DFT results

Calculations on the (11-20) face of Mg4Ag3Sn (#166) (film thickness 7.1 Å) with LDA yield a density of states within about 0.2 eV of the Fermi level of 0.286 states/eV per atom.
With r2SCAN, we obtain for the (10-10) face of discandium carbide (Sc2C) (#164) (film thickness 14.2 Å) a density of states within about 0.2 eV of the Fermi level of 0.853 states/eV per atom.
With HSE06, we obtain for Sb_{Ge} in Zr5SnGe2 (#69) (1/8 substitution) a substitution energy of 0.24 eV.
With r2SCAN, we obtain for a neutral Nb interstitial in Ta7NbC4 (P3m1) (48-atom cell, from the pure elements) a formation energy of 8.31 eV.
Calculations on Mn3ReAl2 (#38) with PBEsol (remark: doubtful: it relaxed to a cell whose proportions differ from the given one's by over 8%) yield a volume of 12.0 Å³ per atom.
Calculations on the (110) surface of Zr2NbRh (P4/mmm) (11.6 Å film) with r2SCAN yield a work function of 3.98 eV.
With PBEsol, we obtain for Mg_{i}^{0} in MgCr5S8 (#119) (28 atoms per supercell) a largest shift of a host atom of 1.992 Å.
With HSE06, we obtain for ScZn2Ga (#123) a density of states within about 0.4 eV of the Fermi level of 0.440 states/eV per atom, a shear modulus (Hill average) of 46.90 GPa, a Young's modulus (Hill average) of 117.8 GPa, an elastic constant C11 of 119.2 GPa, an elastic constant C12 of 77.73 GPa and an elastic constant C13 of 51.20 GPa.
With HSE12, we obtain for MgAg2Ga5 (#55) a density of states within about 0.4 eV of the Fermi level of 0.262 states/eV per atom.
With PBEsol, we obtain for Ga_{Ag}^{0} in AgGa6Sn (#123) (32 atoms per supercell) (remark: doubtful) a density of states within about 0.4 eV of the Fermi level of 0.369 states/eV per atom.
Calculations on In_{Cu} in L12 AuCu3 (1/24 substitution) with MS-B86bl (remark: doubtful: it includes the strain energy of another functional's geometry) yield a substitution energy of 0.21 eV.
With PET-OMAD-S (machine-learned potential), we obtain for Se_{Hg}^{0} (site 5 of 6) in Hg6ZnSe3Te4 (#8) (42 atoms per supercell, pure elements as reference) a formation energy of 1.20 eV.
Calculations on perovskite InCrO3 with HISS (remark: not the ground state) yield a largest spin moment on one atom of 2.613 μB. As measured, InCrO3 (Pnma) has an ordered moment of 2.5 μB (for Cr, 1.5 K, neutron powder diffraction).
With HSE06, we obtain for Cr_{Ta} in rock salt tantalum monocarbide (1/16 substitution) a density of states within about 0.4 eV of the Fermi level of 0.269 states/eV per atom, a spin polarisation near the Fermi level of 0.44 % and a largest spin moment on one atom of 2.461 μB.
Calculations on the (001) face of SrCuO4 (#2) (film thickness 6.1 Å) with r2SCAN yield a surface energy of 0.65 J/m².
Calculations on Ga_{In} (site 1 of 3) in β-indium sulphide (1/16 substitution) with MACE-MPA-0 (machine-learned potential) yield a substitution energy of 0.13 eV.
Calculations on a (100) film of Pd2Zn5 (~13 Å thick, outermost Zn replaced by Hg) with r2SCAN yield a calculated band gap of 0.00 eV.
Calculations on Hf8Sn (#139) with PBEsol yield a lowest optical phonon at the zone centre (negative if imaginary) of 73.28 cm⁻¹.
Calculations on Va_{Pt}^{0} (site 2 of 2) in TaPt2S3Se3 (#156) (36 atoms per supercell) with r2SCAN+D3(BJ) yield a mean outward shift of the defect site's first shell of neighbours of -0.165 Å and a largest shift of a host atom of 0.910 Å.
With r2SCAN, we obtain for Va_{S}^{0} (site 2 of 3) in zirconium(IV) sulfide (ZrS2) (#12) (36 atoms per supercell) (remark: doubtful: the moment doesn't fit the electron count, so bands are partly filled on this k-mesh) a net spin moment of the cell of 0.532 μB and a largest spin moment on one atom of 0.159 μB.
Calculations on Ga_{Si} in TiMnRuSi (#216) (1/8 substitution) with HSE06 yield a density of states within about 0.4 eV of the Fermi level of 0.167 states/eV per atom, a spin polarisation near the Fermi level of -87.52 %, a net spin moment of the cell of 8.914 μB and a largest spin moment on one atom of 1.580 μB.
Calculations on In2Al3GaP6 (#8) with HSE06 (remark: doubtful: it includes the strain energy of another functional's geometry) yield an energy of mixing from InGa2P3 and InAl2P3 in the C2/m structure of -3.149 meV/atom.
With WC, we obtain for the (100) face of BaMg2AuSi (#107) (film thickness 9.1 Å) a density of states within about 0.2 eV of the Fermi level of 0.484 states/eV per atom.
With LDA, we obtain for the (11-20) face of Pb2SnS2Te (#164) (film thickness 8.5 Å) an ionization energy of 4.73 eV.
With HISS, we obtain for the (100) face of Be3ZnO4 (#121) (film thickness 4.0 Å) (remark: doubtful: the cells may differ in a second way, such as a distortion that only some of them made, so their differences needn't come from the stated change) an electron affinity of 5.08 eV.
With HSE06, we obtain for AuAg2InSn (#42) a density of states within about 0.4 eV of the Fermi level of 0.323 states/eV per atom.
Calculations on Rh4Co (#139) with MACE-MPA-0 (machine-learned potential) yield a volume of 13.7 Å³ per atom.
Calculations on the (001) face of NbPtSi (#62) (film thickness 14.7 Å) with LDA yield a calculated band gap of 0.00 eV.
With r2SCAN+D3(BJ)-ATM, we obtain for the (110) face of Li2CaGe (#225) (film thickness 9.3 Å) a density of states within about 0.2 eV of the Fermi level of 0.039 states/eV per atom.
With MACE-MPA-0 (machine-learned potential), we obtain for S_{B} in AlB2-type titanium diboride (#191) (1/16 substitution) a substitution energy of 3.17 eV.
Calculations on Ag6CdHg2Sn3S6Se6 (P1) with PET-OMAD-S (machine-learned potential) yield a volume of 25.5 Å³ per atom.
Calculations on Va_{C}^{0} (next to 1 Hf and 5 Ti) in ordered Hf0.2Ti0.8C (#87) (40 atoms per supercell) with r2SCAN yield a density of states within about 0.4 eV of the Fermi level of 0.173 states/eV per atom.